Simulation summary

Measurements on LiLaSiS4 (Ama2) find a band gap of 3.71 eV. DFT-HSE06 predicts that orthorhombic LiLaSiS₄ (Ama2) has a theoretical electronic band gap of 3.56 eV.
r2SCAN+U predicts that monoclinic K₂LiCoF₆ (C2/m) has a volumetric mass density of 3.30 g cm⁻³ and an energy above the convex hull of competing phases of 14 meV atom⁻¹.
DFT-r2SCAN gives monoclinic LiBe₂(BO₃)F₂ (C2) a V/N of 10.0 Å³/atom.
DFT-r2SCAN gives orthorhombic CaMn₂F₆ (Immm) a volumetric mass density of 4.03 g cm⁻³, an energy above the convex hull of competing phases of 34 meV atom⁻¹ and a cohesive energy Ec of 4.84 eV/atom.
r2SCAN+rVV10 gives trigonal Ba₂H₃Cl (P3̄m1) a formation energy from the elements of -1.29 eV/atom.
DFT-HSE06 predicts that trigonal CaSnTeO₆ (P312) has a theoretical Eg (direct) of 4.84 eV.
r2SCAN+U gives monoclinic MgCrF₄ (Cc) a volumetric mass density of 3.59 g cm⁻³.
DFT-r2SCAN predicts that monoclinic Ag(OH)F (Cc) has a V/N of 11.5 Å³/atom.